| compound | space group | case | method | calculated smallest direct gap [eV] | observed |
|---|---|---|---|---|---|
| tetragonal TiSi<sub>2</sub>C<sub>3</sub> | #119 | +3% biaxial strain in the (001) plane | GLLB-SC | 1.846 | - |
| w-BN | P63mc | at 7.5 GPa | r2SCAN | 9.050 | BN (hexagonal (h-BN), P63/mmc): smallest direct gap = 6.4 eV (film, 300 K, photocurrent spectroscopy) |
| α-CsCl | Pm-3m | - | GW (G₀W₀@PBE) | 7.877 | band gap = 8.3 eV |
| CuAu-ordered Ga2PAs | P-4m2 | -2% biaxial strain in the (001) plane | LDA | 0.993 | GaP0.5As0.5 (alloy, F-43m): smallest direct gap = 2.04 eV (polycrystal, 1e+17 carriers per cm³, 300 K, electroreflectance) |